Simulation summary

Task: estimate the OFR2 result for Fe2 Ga1 Mn1 [Fm-3m, No. 225].
Answer: calculated bandgap 0.00 eV

Task: estimate the DFT-PBEsol result for cubic sodium chlorate.
Answer: calculated bandgap 5.61 eV

Experiment gives B2 O10 Pb4 S1 (P21/c) a band gap of 4.03 eV (monoclinic).
Q: What does mTASK give for B2 O10 Pb4 S1 [P21/c, No. 14] (single point on the r2SCAN geometry)?
A: The calculated bandgap is 5.09 eV.

Q: What does r2SCANh give for bismuth tetrathiophosphate (BiPS4) [Ibca, No. 73] (geometry optimized at the r²SCAN+rVV10 level)?
A: The calculated bandgap is 2.33 eV.

Q: What does r2SCANh give for WOCl4 [I4]?
A: The calculated bandgap is 2.84 eV.

In the lab, CaTa4O11 (P6322) shows a band gap of 4.5 eV (optical transmission).
Task: estimate the HSE06 with spin-orbit coupling result for CaTa4O11 [P6322] (on the r2SCAN structure).
Answer: calculated bandgap 4.93 eV

Experimentally, YbFeO3 (Pnma) has an optical gap of 2.1 eV (orthorhombic).
Q: What does B3LYP give for orthoferrite YbFO?
A: The calculated bandgap is 3.26 eV.

When KI (Fm-3m) is measured, the band gap is 6.2 eV (B1 (NaCl-type)).
Task: estimate the HSE06, corrected for spin-orbit coupling result for potassium iodide (KI) [Fm-3m, No. 225].
Answer: calculated bandgap 4.53 eV

Q: What does DD-RSH-CAM with r2SCAN's spin-orbit coupling give for B5 Cd1 K3 O10 [P21/c, No. 14] (single point on the r2SCAN geometry)?
A: The calculated bandgap is 8.52 eV.

In the lab, LiI (Fm-3m) shows a band gap of 5.9 eV.
Task: estimate the DFT-r2SCAN result for cubic lithium iodide.
Answer: calculated bandgap 5.00 eV

Task: estimate the BLYP result for S11 Ta2 Tl4 [P-1, No. 2] (remark: it relaxed far from the starting structure).
Answer: calculated bandgap 1.63 eV

When Tl2S (R3) is measured, the band gap is 1.12 eV (anti-CdI2-type superstructure, optical absorption).
Task: estimate the r2SCAN0 result for Tl2S [R3].
Answer: calculated bandgap 2.05 eV